{"formula": "Y2S2Se", "sg": "Immm", "case": "+6.75% shear strain between [010] and [100]", "xc": "EV93", "computed Eg [eV]": 2.13}
{"formula": "ordered TiPtGe0.75Si0.25", "sg": "Pmm2", "xc": "LC-ωPBE", "computed Eg [eV]": 5.87}
{"formula": "BBa2ClO3", "sg": "P-3m1", "xc": "HISS+SOC", "computed Eg [eV]": 5.58}
{"formula": "Ag3AuCa2In2", "sg": "P-4m2", "xc": "DFT-HSE06", "computed Eg [eV]": 0.00}
{"formula": "I2KTl", "sg": "R3m", "xc": "DFT-r2SCAN", "computed Eg [eV]": 3.30}
{"formula": "CuSnSr", "sg": "P4/nmm", "xc": "DFT-r2SCAN", "computed Eg [eV]": 0.00}
{"formula": "Mg3Hf3NiPd5", "sg": "Cmm2", "case": "at 8 GPa", "xc": "DFT-HSE06", "computed Eg [eV]": 0.00}
{"formula": "AuGaHg2Te4", "sg": "I-42m", "xc": "HLE17", "computed Eg [eV]": 0.00}
{"formula": "M'-O4TaY", "sg": "P2/c", "case": "sheared by +1.5% between the [010] and [100] axes", "measured": "O4TaY (P2/c): optical gap = 5.1 eV (at an unstated temperature, from absorption and luminescence, on a powder)", "xc": "sX-LDA", "computed Eg [eV]": 5.36}
{"formula": "BaNNd3", "sg": "Pm-3m", "xc": "DFT-r2SCAN", "computed Eg [eV]": 0.00}
{"formula": "AlO3Pr", "sg": "R-3c", "xc": "optB88-vdW+U+SOC", "computed Eg [eV]": 4.17}
{"formula": "Au2Nb2Sr", "sg": "I4/mmm", "xc": "DFT-r2SCAN", "computed Eg [eV]": 0.00}
{"formula": "CaLu2NSb", "sg": "P4/mmm", "xc": "HISS+SOC", "computed Eg [eV]": 0.00}
{"formula": "CsSnH2Br", "sg": "Cm", "xc": "HISS", "computed Eg [eV]": 2.70}
{"formula": "Cu2MgSiS2Te2", "sg": "Fmm2", "xc": "DFT-HSE06", "computed Eg [eV]": 1.45}
{"formula": "Ga2HfPd", "sg": "P4/mmm", "xc": "DFT-HSE06", "computed Eg [eV]": 0.00}
{"formula": "H6MnNa3", "sg": "R-3", "case": "biaxially strained by -3.6% in the (11-20) plane, cell otherwise fixed", "xc": "TASK", "computed Eg [eV]": 0.00}
{"formula": "CaCl2", "sg": "Fm-3m", "measured": "CaCl2 (Pnnm): band gap = 10.5 eV (single crystal, XPS and quantum yield)", "xc": "DFT-HSE06", "computed Eg [eV]": 6.28}
{"formula": "Ir2Nb", "sg": "I4_1/amd", "xc": "HSE12s", "computed Eg [eV]": 0.00}
{"formula": "Ti2PtCuAl2", "sg": "P-6m2", "xc": "DFT-PBEsol", "computed Eg [eV]": 0.00}
{"formula": "GeInLaSi", "sg": "P3m1", "xc": "DFT-HSE06", "computed Eg [eV]": 0.00}
{"formula": "ordered ScPt2Zn0.5Cd0.5", "sg": "Cmmm", "xc": "WC", "computed Eg [eV]": 0.00}
{"formula": "CaK2Te4Zn2", "sg": "C2/m", "xc": "DFT-HSE06", "computed Eg [eV]": 2.14}
{"formula": "zinc-blende MgSe", "sg": "F-43m", "case": "under biaxial strain of +2.25% in the (111) plane", "measured": "unstrained MgSe (zincblende, F-43m): band gap = 4.0 eV", "xc": "PBEsol+D3(BJ)", "computed Eg [eV]": 2.37}
{"formula": "Pd5Ge", "sg": "C2/m", "xc": "AM05", "computed Eg [eV]": 0.00}
{"formula": "BaSr2Zn3O6", "sg": "C2", "case": "at 1.5 GPa", "xc": "DFT-HSE06", "computed Eg [eV]": 3.91}
{"formula": "S2V3", "sg": "I4/mmm", "case": "lattice parameters set to Ta3S2 values", "xc": "DFT-HSE06", "computed Eg [eV]": 0.00}
{"formula": "Ga4In2P5Sb", "sg": "Cm", "xc": "DFT-HSE06", "computed Eg [eV]": 0.56}
{"formula": "AlSSbSi", "sg": "P3m1", "xc": "HSE06+D3(BJ)", "computed Eg [eV]": 1.37}
{"formula": "ilmenite-type O3SiZn", "sg": "R-3", "xc": "DFT-HSE06", "computed Eg [eV]": 5.93}
{"formula": "ordered FrRbAg2Te0.5Se1.5", "sg": "Cm", "xc": "DFT-HSE06", "computed Eg [eV]": 0.87}
{"formula": "Mg2O8Zr3", "sg": "C2/m", "xc": "DFT-HSE06", "computed Eg [eV]": 5.52}